DFT-r2SCAN predicts that HfTiIn (P4/nmm) (on the lattice of HfZrIn) (remark: without LO-TO splitting) has a highest-frequency Γ mode without LO–TO splitting of 176 cm^-1.
MACE-MPA-0 (machine-learned potential) gives tetragonal Ti2CuAs4 (P-4m2) (remark: without LO-TO splitting) a highest-frequency Γ mode without LO–TO splitting of 245 cm^-1.
In the lab, GeO2 (rutile-type, P42/mnm) shows a highest zone-centre phonon of 873 cm⁻¹ (300 K, micro-Raman spectroscopy). DFT-PBEsol gives GeO2 (P21/c) (remark: without LO-TO splitting) a highest-frequency Γ mode without LO–TO splitting of 917 cm^-1.
SevenNet-0 (machine-learned potential) gives Ba2LaRuO6 (R-3) (-1.5% biaxial strain in the (0001) plane) (remark: not the ground state; without LO-TO splitting) a highest-frequency Γ mode without LO–TO splitting of 713 cm^-1.